{"compound": "Cu3AsS4", "space_group": "I-42m", "system": "compare: mixture", "method": "LDA against the same mixture", "energy above the competing phase assemblage in the local-density approximation [meV per atom]": 23}
{"compound": "magnesium bismuthate", "space_group": "P-31m", "system": "non-spin-polarized", "method": "r2SCANh", "calculated band gap [eV]": 1.83, "observed": "Bi2MgO6 (trirutile, P42/mnm): band gap 1.66 eV (powder, UV-Vis diffuse reflectance)"}
{"compound": "RbAu2Br5Cl2", "space_group": "C2/c", "system": "non-spin-polarized", "method": "r2SCAN+rVV10", "volume per atom [Å³ per atom]": 30.0}
{"compound": "Rb3Mn4F12", "space_group": "Pmmm", "method": "r²SCAN", "remark": "the magnetic order is undecided", "maximum on-site magnetic moment [Bohr magnetons]": 4.13, "net magnetization [T]": 0.78, "magnitude of the spin polarisation P at the Fermi energy [%]": 100, "energy of the lowest non-ferromagnetic order relative to the ferromagnetic state [meV per magnetic atom]": 5}
{"compound": "EuB2O3F2", "space_group": "P31m", "method": "HSE06+D3", "volume per atom [Å³ per atom]": 9.8}
{"compound": "YBi3Fe4O12", "space_group": "Pm", "method": "r2SCAN+U", "maximum on-site magnetic moment [Bohr magnetons]": 3.94, "net magnetization [T]": 0.00, "energy of the lowest non-ferromagnetic order relative to the ferromagnetic state [meV per magnetic atom]": -197}
{"compound": "Li3Sr2CrN4", "space_group": "C2/c", "method": "r²SCAN", "calculated E_g^dir [eV]": 0.26}
{"compound": "RbTlSnSe4", "space_group": "I222", "method": "r²SCAN", "net magnetization [μB per atom]": 0.00}
{"compound": "Zn3Al2S6", "space_group": "R3", "method": "r2SCANh", "calculated band gap [eV]": 3.82}
{"compound": "Rh3Sn", "space_group": "Pm-3m", "method": "r²SCAN", "K_0 [GPa]": 223}
{"compound": "CeOF2", "space_group": "Pnma", "method": "r²SCAN", "density [g cm⁻³]": 5.94, "E_coh [eV atom⁻¹]": 6.00}
{"compound": "VOsP", "space_group": "Pnma", "system": "no spin", "method": "r²SCAN", "modulus of rigidity (G) [GPa]": 88, "elastic modulus [GPa]": 238}
{"compound": "EuPSe3", "space_group": "P21/c", "method": "GGA-PBE", "formation enthalpy [eV atom⁻¹]": -0.94}
{"compound": "SrBi2O4", "space_group": "I4/mmm", "method": "r2SCAN+rVV10", "K_0 [GPa]": 51}
{"compound": "K2Au2TeSe", "space_group": "P-62m", "method": "GGA-PBE", "net magnetization [μB per atom]": 0.00}
{"compound": "rubidium lutetium double phosphate", "space_group": "P-3m1", "method": "r²SCAN", "net magnetization [μB per atom]": 0.00}